Relaxed structures from a DFT study of Ir on Al's site in Y3Al5O12 (Ia-3d)

They can include metastable forms and reference structures, such as a clean host or a free molecule. Learned potentials proposed many of the starting structures, and made any amorphous part.

A periodic cell (Al19IrO48Y12), relaxed in r2SCAN with forces of up to 0.21 eV/Å left:
80
Lattice="6.0052 6.0052 -6.0052 6.0052 6.0052 6.0052 6.0052 -6.0052 -6.0052" pbc="T T T"
O 11.64 0.713 -10.085
Al 10.494 0.003 -8.949
O 13.238 2.417 -8.628
O 9.359 1.221 -8.373
Al 12.016 3.007 -7.504
O 8.414 3.383 -7.208
O 7.794 -0.375 -6.603
O 6.719 -4.082 -6.377
O 11.413 1.789 -6.38
O 12.617 4.219 -6.367
Ir 6.009 -6 -5.999
Al 9.012 -1.498 -5.999
Al 6.011 0.005 -5.999
Y 9.005 1.497 -6
Al 9.066 4.489 -6.001
Y 14.994 4.503 -6.012
Al 12.016 6.01 -5.999
O 6.633 1.774 -5.629
O 10.226 -0.362 -5.398
O 13.784 6.38 -5.377
O 7.929 5.633 -5.292
O 8.423 -2.622 -4.776
O 14.415 2.638 -4.782
O 9.643 3.353 -4.785
Y 6.022 -2.972 -4.496
Al 6.012 2.955 -4.477
Y 12.017 3.002 -4.501
O 6.377 -0.595 -4.208
O 12.385 0.63 -4.23
O 11.634 5.407 -4.217
O 8.643 1.223 -3.601
O 15.395 4.801 -3.597
O 9.389 7.233 -3.589
O 7.221 3.606 -3.372
O 13.232 8.409 -3.369
O 4.795 2.378 -3.341
Al 3.007 -2.997 -2.997
Y 4.511 0.006 -2.99
Al 7.515 0.005 -2.996
Y 10.51 -0.008 -3.021
Al 3.009 3.008 -2.995
Al 9.015 3.008 -2.997
Y 7.521 6.022 -2.971
Al 10.512 6.011 -2.997
Y 13.509 6.009 -3.004
O 13.232 3.638 -2.65
O 4.793 -2.394 -2.627
O 10.807 2.407 -2.62
O 8.638 -1.218 -2.405
O 2.631 1.216 -2.397
O 9.384 4.793 -2.393
O 6.391 0.608 -1.778
O 5.642 5.388 -1.763
O 11.648 6.612 -1.784
Y 6.011 3.015 -1.487
Al 12.014 3.061 -1.515
Y 12.002 8.987 -1.504
O 8.384 2.662 -1.21
O 3.612 3.379 -1.211
O 9.604 8.638 -1.216
O 10.097 0.382 -0.701
O 4.243 -0.365 -0.619
O 7.801 6.379 -0.596
O 11.392 4.242 -0.364
Y 3.034 1.512 0.017
Al 8.961 1.526 0.007
Y 9.022 4.519 0.006
Al 6.011 6.011 0.007
Al 9.015 7.514 0.006
O 5.409 1.796 0.372
O 6.615 4.229 0.386
O 11.309 10.096 0.383
O 10.234 6.392 0.612
O 9.613 2.632 1.215
Al 6.011 3.009 1.508
O 8.666 4.793 2.379
O 4.788 3.599 2.632
Al 3.009 3.008 3.007
Al 7.532 6.012 2.956
O 6.388 5.302 4.093

A periodic cell (Al19IrO48Y12, charge +2, atomic moments summing to 1.9 μB), relaxed in r2SCAN with forces of up to 0.20 eV/Å left:
80
Lattice="6.0052 6.0052 -6.0052 6.0052 6.0052 6.0052 6.0052 -6.0052 -6.0052" pbc="T T T"
O 11.635 0.614 -10.179
Al 10.474 -0.028 -8.954
O 13.224 2.394 -8.637
O 9.371 1.216 -8.399
Al 12.005 2.989 -7.501
O 8.378 3.379 -7.229
O 7.785 -0.366 -6.618
O 6.624 -4.167 -6.382
O 11.402 1.779 -6.372
O 12.612 4.211 -6.376
Al 8.997 -1.493 -6.013
Y 9 1.494 -6.02
Al 9.064 4.468 -6.035
Y 14.914 4.463 -6.027
O 6.606 1.783 -5.643
O 10.219 -0.368 -5.406
O 7.84 5.629 -5.393
O 13.795 6.368 -5.408
O 8.401 -2.626 -4.793
O 14.403 2.623 -4.791
O 9.621 3.364 -4.792
Y 6.027 -2.898 -4.469
Al 6.033 2.948 -4.468
Y 12.003 2.996 -4.507
O 6.375 -0.599 -4.213
O 12.377 0.6 -4.224
O 11.644 5.396 -4.227
O 8.631 1.215 -3.616
O 15.391 4.783 -3.635
O 9.382 7.219 -3.615
O 4.791 2.39 -3.363
O 7.23 3.634 -3.381
O 13.228 8.395 -3.385
Y 10.476 -0.021 -3.107
Al 3.004 -3.003 -3.004
Y 4.506 0.01 -2.998
Al 7.501 0.007 -2.993
Al 3.004 3.003 -3.004
Al 9.01 3.003 -3.004
Al 10.516 6 -3.016
Y 13.508 5.995 -3.011
Y 7.549 6.026 -2.899
O 4.792 -2.391 -2.624
O 10.789 2.371 -2.627
O 13.227 3.615 -2.643
O 8.636 -1.212 -2.395
O 2.627 1.224 -2.373
O 9.388 4.79 -2.393
O 6.372 0.61 -1.781
O 5.644 5.407 -1.785
O 11.642 6.606 -1.796
Y 6.017 3.011 -1.5
Al 11.985 3.057 -1.54
Y 11.99 8.906 -1.545
O 8.397 2.64 -1.217
O 3.615 3.383 -1.216
O 9.617 8.634 -1.217
O 4.224 -0.362 -0.602
O 10.178 0.375 -0.615
O 7.801 6.374 -0.602
O 11.411 4.223 -0.366
Al 6.006 0.001 -0.001
Y 3.105 1.541 0.019
Al 8.955 1.537 0.026
Y 9.018 4.508 0.01
Al 6.007 6.005 -0.001
Al 12.011 6.006 -0.002
Al 9.022 7.501 0.004
O 5.407 1.796 0.367
O 6.616 4.226 0.364
O 11.396 10.172 0.373
O 10.232 6.372 0.609
O 9.64 2.625 1.221
Al 6.013 3.017 1.494
O 8.648 4.788 2.389
O 4.792 3.613 2.627
Al 7.546 6.033 2.946
Al 3.004 3.003 3.001
O 6.387 5.391 4.171
Ir 6.006 6.005 6.002

A periodic cell (Al19IrO48Y12, charge +4), relaxed in r2SCAN with forces of up to 0.26 eV/Å left:
80
Lattice="6.0052 6.0052 -6.0052 6.0052 6.0052 6.0052 6.0052 -6.0052 -6.0052" pbc="T T T"
O 11.608 0.596 -10.227
Al 10.456 -0.029 -8.947
O 13.217 2.386 -8.643
O 9.369 1.227 -8.4
Al 11.998 2.983 -7.502
O 8.355 3.403 -7.24
O 7.779 -0.354 -6.627
O 6.59 -4.196 -6.404
O 11.396 1.776 -6.367
O 12.604 4.21 -6.382
Al 8.982 -1.488 -6.02
Al 12.008 0.004 -6.012
Y 8.995 1.497 -6.027
Al 9.081 4.461 -6.044
Y 14.871 4.452 -6.042
O 6.596 1.794 -5.656
O 10.212 -0.367 -5.413
O 7.796 5.617 -5.426
O 13.798 6.364 -5.421
O 8.386 -2.625 -4.799
O 14.398 2.619 -4.797
O 9.618 3.367 -4.794
Y 6.035 -2.856 -4.459
Al 6.035 2.936 -4.462
Y 11.998 3.005 -4.513
O 6.374 -0.59 -4.215
O 12.369 0.597 -4.217
O 11.645 5.399 -4.239
O 15.399 4.784 -3.661
O 8.62 1.221 -3.627
O 9.374 7.22 -3.633
O 4.784 2.392 -3.371
O 7.231 3.658 -3.4
O 13.226 8.398 -3.4
Y 10.448 -0.026 -3.145
Al 9.007 -3 -3.011
Y 4.504 0.013 -3
Al 7.499 0.011 -2.989
Al 9.006 3.008 -3.01
Al 15.011 3.009 -3.011
Al 10.514 6.004 -3.033
Y 13.496 6 -3.021
Y 7.562 6.04 -2.872
O 4.787 -2.385 -2.624
O 10.779 2.354 -2.621
O 13.228 3.623 -2.648
O 8.635 -1.209 -2.391
O 2.611 1.234 -2.36
O 9.39 4.794 -2.396
O 6.364 0.614 -1.786
O 5.643 5.417 -1.801
O 11.636 6.608 -1.805
Al 11.975 3.078 -1.56
Y 11.974 8.873 -1.572
Y 6.012 3.011 -1.5
O 8.391 2.645 -1.228
O 3.614 3.397 -1.224
O 9.624 8.64 -1.221
O 4.213 -0.352 -0.601
O 10.216 0.395 -0.597
O 7.798 6.382 -0.607
O 11.413 4.22 -0.367
Al 6.002 0.005 -0.008
Ir 12.008 0.005 -0.007
Y 3.142 1.562 0.018
Al 8.932 1.551 0.021
Y 9.016 4.517 0.003
Al 12.007 6.009 -0.009
Al 9.029 7.503 -0.001
O 6.615 4.239 0.35
O 5.407 1.804 0.361
O 11.422 10.208 0.381
O 10.232 6.37 0.606
O 9.656 2.609 1.218
Al 6.012 3.03 1.482
O 8.641 4.785 2.375
O 4.791 3.631 2.618
Al 7.559 6.042 2.926
Al 9.006 3.007 2.994
O 6.405 5.42 4.207

A periodic cell (Al19IrO48Y12, charge -2), relaxed in r2SCAN with forces of up to 0.18 eV/Å left:
80
Lattice="6.0052 6.0052 -6.0052 6.0052 6.0052 6.0052 6.0052 -6.0052 -6.0052" pbc="T T T"
O 11.598 0.755 -10.075
Al 10.486 -0.003 -8.952
Al 9.008 2.99 -9.009
O 13.243 2.401 -8.625
O 9.348 1.204 -8.373
Al 12.001 2.991 -7.531
O 8.408 3.376 -7.213
O 7.75 -0.35 -6.665
O 7.427 -2.983 -6.386
O 11.393 1.766 -6.409
O 12.583 4.199 -6.376
Al 8.817 -1.648 -6.063
Ir 6.044 -5.693 -6.042
Al 11.957 -0.03 -6.012
Y 8.995 1.442 -6.001
Al 9.034 4.5 -6.007
Y 15.061 4.484 -5.977
Al 12.001 5.989 -6.007
O 6.657 1.716 -5.611
O 10.155 -0.409 -5.467
O 13.779 6.351 -5.385
O 7.908 5.662 -5.309
O 14.412 2.609 -4.786
O 9.606 3.348 -4.794
Y 6.071 -3.046 -4.576
O 8.705 -2.578 -4.577
Al 5.986 2.895 -4.482
Y 11.984 2.991 -4.522
O 6.401 -0.64 -4.227
O 12.352 0.604 -4.247
O 11.597 5.402 -4.231
O 8.643 1.191 -3.586
O 15.398 4.791 -3.597
O 9.389 7.206 -3.544
O 7.198 3.567 -3.382
O 13.237 8.383 -3.364
O 4.792 2.306 -3.337
Y 4.508 -0.021 -2.992
Al 7.52 -0.041 -2.988
Y 10.506 -0.026 -3.006
Al 3.004 2.994 -2.996
Al 9.001 2.987 -2.996
Y 7.499 6.025 -3.005
Al 10.492 5.974 -2.985
Y 13.49 5.99 -3.015
Al 9.058 8.995 -2.913
O 13.195 3.656 -2.788
O 4.782 -2.402 -2.649
O 10.812 2.412 -2.634
O 2.612 1.223 -2.412
O 9.336 4.772 -2.415
O 8.649 -1.213 -2.309
O 6.386 0.58 -1.784
O 5.659 5.386 -1.793
O 11.619 6.597 -1.786
Y 5.98 3.002 -1.49
Al 12.087 2.996 -1.484
Y 12.037 9.016 -1.434
O 3.732 3.392 -1.269
O 8.367 2.646 -1.211
O 9.588 8.595 -1.202
O 10.099 0.404 -0.7
O 4.225 -0.375 -0.638
O 7.785 6.353 -0.588
O 11.246 4.218 -0.41
Al 8.946 1.515 0.006
Y 9.007 4.494 0.002
Al 11.989 5.968 -0.016
Al 8.999 7.487 0.014
Y 3.003 1.546 0.068
O 5.42 1.777 0.395
O 6.58 4.211 0.395
O 11.226 9.952 0.395
O 10.223 6.374 0.624
O 9.561 2.621 1.224
Al 5.997 2.999 1.54
O 8.635 4.795 2.389
O 4.877 3.615 2.752
Al 7.507 6.028 2.959
O 6.397 5.374 4.142

A periodic cell (Al19IrO48Y12, charge -1, atomic moments summing to 0.9 μB), relaxed in r2SCAN with forces of up to 0.22 eV/Å left:
80
Lattice="6.0052 6.0052 -6.0052 6.0052 6.0052 6.0052 6.0052 -6.0052 -6.0052" pbc="T T T"
O 11.618 0.748 -10.063
Al 9.013 3.008 -9
Al 10.495 0.004 -8.944
O 13.228 2.42 -8.649
O 9.356 1.218 -8.362
Al 12.015 3.004 -7.517
O 8.424 3.384 -7.204
O 7.787 -0.4 -6.611
O 6.9 -3.833 -6.404
O 11.417 1.783 -6.391
O 12.604 4.216 -6.37
Al 9.015 -1.505 -5.998
Al 6.01 0.003 -5.999
Y 9 1.49 -6
Al 9.074 4.49 -5.997
Y 15.02 4.494 -6.01
O 6.687 1.735 -5.615
O 10.227 -0.357 -5.407
O 13.781 6.38 -5.366
O 7.959 5.628 -5.271
O 14.406 2.629 -4.778
O 9.648 3.343 -4.786
O 8.478 -2.593 -4.738
Y 6.037 -2.994 -4.533
Al 5.988 2.884 -4.465
Y 12.019 2.998 -4.512
O 6.381 -0.6 -4.206
O 12.378 0.633 -4.227
O 11.618 5.415 -4.224
O 8.656 1.219 -3.587
O 15.402 4.8 -3.584
O 9.383 7.233 -3.599
O 7.209 3.58 -3.386
O 13.241 8.408 -3.364
O 4.798 2.328 -3.289
Y 4.512 -0.005 -2.981
Al 7.523 -0.003 -2.994
Y 10.521 -0.003 -2.986
Al 3.009 3.008 -2.997
Al 9.014 3.008 -2.996
Y 7.506 6.021 -3.005
Al 10.503 6.02 -2.998
Y 13.512 6.017 -3.014
O 13.229 3.686 -2.707
O 4.787 -2.395 -2.629
O 10.819 2.436 -2.608
O 8.644 -1.216 -2.395
O 2.627 1.215 -2.411
O 9.37 4.797 -2.407
O 6.404 0.602 -1.772
O 5.648 5.378 -1.766
O 11.646 6.617 -1.787
Y 6.009 3.018 -1.484
Al 12.038 3.135 -1.529
Y 11.991 9.007 -1.465
O 9.551 8.609 -1.255
O 8.377 2.674 -1.207
O 3.623 3.385 -1.215
O 10.071 0.39 -0.719
O 4.244 -0.361 -0.629
O 7.8 6.371 -0.587
O 11.334 4.278 -0.378
Ir 0.007 0.008 0.007
Al 6.011 0.005 0.005
Y 3.005 1.522 0.017
Al 8.953 1.527 0.004
Y 9.023 4.526 0.005
Al 6.012 6.01 0.005
Al 9.011 7.52 0.003
O 5.422 1.8 0.376
O 6.608 4.23 0.399
O 11.133 9.853 0.404
O 10.239 6.416 0.619
O 9.601 2.633 1.213
Al 6.012 3.009 1.526
O 8.671 4.795 2.37
O 4.8 3.599 2.655
Al 3.008 3.008 3.009
Al 7.532 6.01 2.952
O 6.407 5.272 4.074

A periodic cell (Al19IrO48Y12, charge +1, atomic moments summing to 1 μB), relaxed in r2SCAN with forces of up to 0.18 eV/Å left:
80
Lattice="6.0052 6.0052 -6.0052 6.0052 6.0052 6.0052 6.0052 -6.0052 -6.0052" pbc="T T T"
O 11.645 0.65 -10.15
Al 10.489 -0.013 -8.957
O 13.231 2.405 -8.633
O 9.374 1.221 -8.387
Al 12.013 3.001 -7.499
O 8.396 3.386 -7.215
O 7.793 -0.366 -6.609
O 6.687 -4.104 -6.367
O 11.411 1.787 -6.37
O 12.617 4.217 -6.368
Al 9.008 -1.491 -6.004
Al 6.01 0.005 -6
Y 9.004 1.502 -6.008
Al 9.061 4.484 -6.01
Y 14.961 4.483 -6.013
O 6.626 1.773 -5.63
O 10.224 -0.36 -5.398
O 13.794 6.377 -5.391
O 7.879 5.64 -5.341
O 8.419 -2.616 -4.779
O 14.409 2.63 -4.782
O 9.633 3.362 -4.784
Y 6.034 -2.924 -4.488
Al 6.022 2.953 -4.476
Y 12.012 3.004 -4.497
O 6.378 -0.596 -4.207
O 12.381 0.612 -4.219
O 11.644 5.404 -4.218
O 8.639 1.22 -3.603
O 15.391 4.794 -3.611
O 9.388 7.229 -3.6
O 7.226 3.621 -3.375
O 13.231 8.407 -3.371
O 4.796 2.386 -3.35
Y 10.486 -0.012 -3.068
Al 3.008 -2.997 -2.997
Y 4.51 0.012 -2.99
Al 7.509 0.008 -2.99
Al 3.008 3.008 -2.996
Al 9.014 3.008 -2.997
Al 10.517 6.008 -3.004
Y 13.512 6.004 -3.003
Y 7.543 6.026 -2.925
O 4.796 -2.392 -2.624
O 10.801 2.393 -2.618
O 13.232 3.63 -2.642
O 8.638 -1.213 -2.395
O 2.635 1.223 -2.381
O 9.388 4.795 -2.391
O 6.382 0.611 -1.776
O 5.647 5.405 -1.774
O 11.647 6.612 -1.787
Y 6.016 3.014 -1.493
Al 12.004 3.062 -1.517
Y 11.993 8.939 -1.51
O 8.394 2.653 -1.21
O 3.618 3.386 -1.211
O 9.608 8.633 -1.215
O 10.147 0.374 -0.652
O 4.233 -0.362 -0.603
O 7.802 6.377 -0.595
O 11.4 4.243 -0.364
Ir 0.005 0.005 0.005
Al 6.011 0.005 0.006
Y 3.066 1.533 0.02
Al 8.966 1.531 0.017
Y 9.022 4.514 0.013
Al 6.011 6.011 0.006
Al 9.019 7.508 0.011
O 5.41 1.798 0.373
O 6.616 4.229 0.378
O 11.34 10.118 0.373
O 10.233 6.383 0.616
O 9.631 2.628 1.222
Al 6.013 3.014 1.505
O 8.653 4.794 2.393
O 4.795 3.612 2.638
Al 3.009 3.008 3.008
Al 7.539 6.029 2.963
O 6.383 5.365 4.157

A periodic cell (Al19IrO48Y12, charge +3, atomic moments summing to 2.8 μB), relaxed in r2SCAN with forces of up to 0.12 eV/Å left:
80
Lattice="6.0052 6.0052 -6.0052 6.0052 6.0052 6.0052 6.0052 -6.0052 -6.0052" pbc="T T T"
O 11.626 0.59 -10.213
Al 10.471 -0.033 -8.945
O 13.222 2.383 -8.638
O 9.376 1.22 -8.399
Al 12.003 2.983 -7.499
O 8.37 3.387 -7.232
O 7.784 -0.362 -6.621
O 6.597 -4.206 -6.39
O 11.399 1.775 -6.37
O 12.612 4.209 -6.379
Al 8.989 -1.493 -6.015
Al 6.007 0 -6.007
Y 9.003 1.498 -6.019
Al 9.072 4.466 -6.04
Y 14.89 4.459 -6.023
O 6.603 1.784 -5.648
O 10.216 -0.372 -5.406
O 7.806 5.623 -5.413
O 13.796 6.365 -5.41
O 8.391 -2.632 -4.797
O 14.4 2.619 -4.792
O 9.619 3.371 -4.789
Y 6.022 -2.879 -4.46
Al 6.04 2.939 -4.467
Y 11.999 2.996 -4.511
O 6.38 -0.601 -4.212
O 12.372 0.596 -4.222
O 11.649 5.393 -4.231
O 8.625 1.216 -3.619
O 15.398 4.781 -3.642
O 9.381 7.216 -3.622
O 4.789 2.393 -3.372
O 7.231 3.641 -3.388
O 13.227 8.393 -3.388
Y 10.465 -0.015 -3.127
Al 3.004 -3.002 -3.004
Y 4.513 0.012 -2.996
Al 7.5 0.008 -2.985
Al 3.004 3.003 -3.005
Al 9.009 3.003 -3.004
Al 10.519 5.997 -3.024
Y 13.508 5.994 -3.013
Y 7.552 6.021 -2.882
O 4.791 -2.387 -2.62
O 10.787 2.365 -2.621
O 13.229 3.612 -2.638
O 8.638 -1.211 -2.386
O 2.621 1.225 -2.367
O 9.393 4.79 -2.39
O 6.37 0.613 -1.778
O 5.646 5.408 -1.786
O 11.639 6.606 -1.797
Y 6.019 3.009 -1.499
Al 11.978 3.066 -1.542
Y 11.996 8.885 -1.547
O 8.399 2.636 -1.22
O 3.619 3.386 -1.218
O 9.628 8.637 -1.212
O 4.222 -0.359 -0.598
O 10.212 0.383 -0.595
O 7.803 6.377 -0.603
O 11.416 4.221 -0.361
Ir 0.001 0 -0.002
Al 6.007 0 -0.002
Y 3.128 1.547 0.014
Al 8.946 1.54 0.031
Y 9.016 4.508 0.011
Al 6.006 6.005 -0.002
Al 9.029 7.499 0.006
O 5.406 1.797 0.37
O 6.619 4.23 0.361
O 11.421 10.212 0.382
O 10.235 6.368 0.612
O 9.649 2.619 1.223
Al 6.016 3.023 1.491
O 8.642 4.786 2.391
O 4.797 3.622 2.63
Al 7.547 6.038 2.937
Al 3.004 3.003 3.001
O 6.392 5.415 4.204

A periodic cell (Al19IrO48Y12, charge -4), relaxed in r2SCAN with forces of up to 0.46 eV/Å left:
80
Lattice="6.0052 6.0052 -6.0052 6.0052 6.0052 6.0052 6.0052 -6.0052 -6.0052" pbc="T T T"
O 11.58 0.75 -9.935
Al 14.993 2.992 -9.015
Al 10.487 -0.021 -8.886
O 13.235 2.372 -8.667
O 9.323 1.191 -8.328
Al 12.039 3.002 -7.554
O 8.424 3.391 -7.226
O 7.787 -0.414 -6.605
O 11.428 1.781 -6.431
O 12.64 4.208 -6.385
O 7.113 -3.807 -6.301
Al 9.016 -1.533 -6.015
Y 8.989 1.502 -6.011
Al 9.053 4.526 -6.034
Y 15.05 4.475 -5.934
O 6.66 1.744 -5.636
O 10.233 -0.357 -5.465
O 13.866 6.401 -5.325
O 8.035 5.645 -5.231
O 9.592 3.34 -4.872
O 8.569 -2.6 -4.745
O 14.412 2.589 -4.744
Y 5.898 -3.122 -4.582
Al 5.969 2.915 -4.492
Y 12.012 2.994 -4.528
O 12.384 0.653 -4.252
O 6.353 -0.565 -4.224
O 11.626 5.418 -4.239
O 8.651 1.207 -3.636
O 9.415 7.238 -3.564
O 15.383 4.766 -3.523
O 7.197 3.553 -3.395
O 4.805 2.327 -3.3
O 13.216 8.375 -3.313
Y 7.465 6.036 -3.113
Y 10.534 -0.098 -3.042
Y 4.516 -0.012 -2.98
Al 7.533 -0.019 -3.023
Al 8.984 3.03 -3.047
Al 10.488 5.978 -2.996
Y 13.498 6 -3.003
Al 2.982 2.973 -2.944
O 10.744 2.715 -2.823
O 13.21 3.616 -2.659
O 4.775 -2.395 -2.619
O 8.539 -1.319 -2.51
O 2.641 1.194 -2.39
O 9.3 4.827 -2.402
O 6.443 0.599 -1.776
O 11.631 6.576 -1.79
O 5.656 5.309 -1.738
Y 6.051 2.995 -1.478
Al 11.936 2.975 -1.517
Y 11.958 9.057 -1.45
O 8.413 2.658 -1.216
O 3.665 3.363 -1.214
O 9.543 8.616 -1.227
O 9.771 0.125 -1.035
O 4.304 -0.388 -0.659
O 7.787 6.372 -0.573
Ir 11.539 0.941 -0.55
O 11.341 4.277 -0.397
Al 6.086 0.004 -0.005
Al 9.187 1.515 -0.042
Y 9.018 4.512 -0.009
Al 6.02 6.006 -0.007
Al 12.006 5.982 -0.002
Al 8.995 7.507 0.008
Y 3.086 1.477 0.096
O 5.487 1.78 0.384
O 6.614 4.219 0.426
O 11.196 9.979 0.418
O 10.229 6.413 0.601
O 9.464 2.703 1.28
Al 6.037 2.99 1.551
O 8.669 4.847 2.384
O 4.78 3.544 2.638
Al 8.97 3.032 3.025
Al 7.484 6.025 2.996
O 6.419 5.093 3.97

A periodic cell (Al19IrO48Y12, charge -3, atomic moments summing to 0.9 μB), relaxed in r2SCAN with forces of up to 0.30 eV/Å left:
80
Lattice="6.0052 6.0052 -6.0052 6.0052 6.0052 6.0052 6.0052 -6.0052 -6.0052" pbc="T T T"
O 11.652 0.763 -10.038
Al 10.507 0.013 -8.966
O 13.237 2.369 -8.642
O 9.352 1.213 -8.367
Al 12.05 3.011 -7.521
O 8.436 3.4 -7.209
O 7.795 -0.398 -6.612
O 11.43 1.787 -6.413
O 12.652 4.216 -6.367
O 7.012 -3.95 -6.262
Al 9.014 -1.533 -6.028
Y 8.998 1.504 -6.019
Al 9.088 4.508 -5.999
Y 15.072 4.517 -5.948
O 6.66 1.76 -5.652
O 10.237 -0.367 -5.48
O 13.829 6.404 -5.31
O 8.052 5.627 -5.226
O 8.502 -2.617 -4.775
O 14.417 2.616 -4.759
O 9.655 3.325 -4.829
Y 5.972 -3.001 -4.514
Al 5.985 2.926 -4.496
Y 12.027 2.992 -4.5
O 12.398 0.654 -4.274
O 6.347 -0.565 -4.228
O 11.641 5.403 -4.222
O 8.638 1.2 -3.669
O 9.417 7.232 -3.562
O 15.379 4.78 -3.533
O 7.218 3.548 -3.392
O 4.804 2.337 -3.314
O 13.211 8.399 -3.304
Y 10.511 -0.132 -3.141
Y 7.507 6.001 -3.107
Al 2.977 -2.966 -2.975
Y 4.514 0.005 -2.976
Al 7.527 -0.011 -3.023
Al 2.984 2.977 -2.959
Al 9.015 2.985 -3.025
Al 10.51 5.985 -2.993
Y 13.504 6.008 -2.988
Al 8.989 8.988 -3.014
O 10.781 2.473 -2.738
O 4.798 -2.384 -2.605
O 8.542 -1.323 -2.552
O 13.196 3.574 -2.614
O 2.623 1.197 -2.396
O 9.366 4.782 -2.418
O 6.437 0.604 -1.778
O 5.661 5.357 -1.791
O 11.639 6.586 -1.784
Y 6.04 3.003 -1.491
Y 11.973 9.091 -1.458
Al 11.945 2.918 -1.449
O 9.653 0.22 -1.155
O 8.384 2.686 -1.211
O 3.651 3.352 -1.217
O 9.571 8.646 -1.23
O 4.307 -0.385 -0.647
O 7.806 6.377 -0.602
O 11.367 4.248 -0.379
Ir 11.337 0.802 -0.25
Al 6.076 0 0.001
Al 9.067 1.543 0.001
Y 9.026 4.522 -0.008
Al 6.031 6.019 -0.037
Al 12.008 6 -0.01
Al 9.005 7.527 -0.004
Y 3.067 1.462 0.081
O 5.475 1.78 0.377
O 6.607 4.229 0.403
O 11.219 10.006 0.416
O 10.232 6.415 0.591
O 9.447 2.745 1.285
Al 6.04 2.991 1.531
O 8.684 4.841 2.392
O 4.774 3.547 2.609
Al 7.501 6.009 2.958
O 6.359 5.192 3.952

A periodic cell (Al19IrO48Y12), relaxed in r2SCAN with forces of up to 0.14 eV/Å left:
80
Lattice="6.0052 6.0052 -6.0052 6.0052 6.0052 6.0052 6.0052 -6.0052 -6.0052" pbc="T T T"
O 11.65 0.59 -10.229
Al 10.521 0.003 -9.013
O 13.181 2.464 -8.618
O 9.405 1.228 -8.418
Al 11.97 3.017 -7.499
O 8.427 3.375 -7.218
O 7.834 -0.356 -6.603
O 6.592 -4.228 -6.379
O 11.402 1.788 -6.371
O 12.656 4.208 -6.415
Al 9.043 -1.486 -6.018
Al 6.033 -0.016 -5.999
Y 9.02 1.514 -6.01
Al 9.025 4.507 -6.001
Y 15.015 4.515 -6.005
Al 12.059 5.94 -6
O 6.62 1.79 -5.647
O 10.239 -0.354 -5.394
O 7.763 5.593 -5.447
O 13.829 6.414 -5.445
O 8.33 -2.536 -4.822
O 14.438 2.627 -4.8
O 9.634 3.384 -4.788
Y 6 -3.019 -4.487
Al 6.01 3.001 -4.516
Y 12.074 2.958 -4.497
O 11.909 5.18 -4.261
O 6.365 -0.551 -4.187
O 12.386 0.575 -4.222
O 8.972 7.363 -3.794
O 8.645 1.253 -3.6
O 15.413 4.774 -3.601
O 4.813 2.392 -3.369
O 7.218 3.616 -3.368
Ir 10.531 6.347 -3.4
O 13.243 8.453 -3.346
Al 3.004 -2.989 -3.005
Al 8.913 -2.886 -3.022
Y 4.504 -0.004 -2.998
Y 10.51 0.019 -3
Al 7.497 0.065 -2.985
Al 3.035 2.996 -3.008
Al 9.063 3.048 -3.024
Y 7.506 5.97 -2.972
Y 13.54 5.993 -2.99
O 4.77 -2.37 -2.633
O 10.825 2.419 -2.637
O 13.299 3.561 -2.577
O 8.619 -1.153 -2.383
O 2.638 1.203 -2.413
O 9.403 4.88 -2.378
O 5.627 5.39 -1.78
O 11.794 6.569 -1.798
O 6.366 0.672 -1.736
Y 6.048 3.006 -1.52
Al 12.026 3.027 -1.495
Y 11.997 8.98 -1.509
O 9.582 8.637 -1.266
O 8.449 2.677 -1.243
O 3.69 3.338 -1.179
O 4.237 -0.36 -0.595
O 10.239 0.372 -0.618
O 7.774 6.358 -0.58
O 11.432 4.218 -0.337
Y 2.884 1.508 -0.066
Al 9.042 1.528 -0.025
Y 9.061 4.529 -0.027
Al 5.995 5.994 0.003
Al 9.007 7.506 -0.036
Al 12.007 11.988 -0.009
O 6.56 4.144 0.356
O 11.384 10.203 0.355
O 10.243 6.398 0.569
O 5.299 1.578 0.772
O 9.627 2.649 1.203
Al 5.988 3.007 1.566
O 8.653 4.802 2.371
O 4.736 3.638 2.637
Al 7.509 5.985 2.995
O 6.371 5.387 4.202
